DFT results

Within GGA-PBEsol, Sr2CrWO6 in Fm-3m is found to have a volume of 11.8 Å³ per atom.
When unstrained FeS2 (Pnnm) is measured, the highest zone-centre phonon is 455 cm⁻¹ (Raman scattering). Within PET-MAD-S 1.6+D3(BJ) (machine-learned potential), marcasite FeS2 in Pnnm (-1.6% uniaxial strain along [001]) (remark: without LO-TO splitting) is found to have a maximum zone-center phonon frequency (no LO-TO splitting) of 457 cm-1.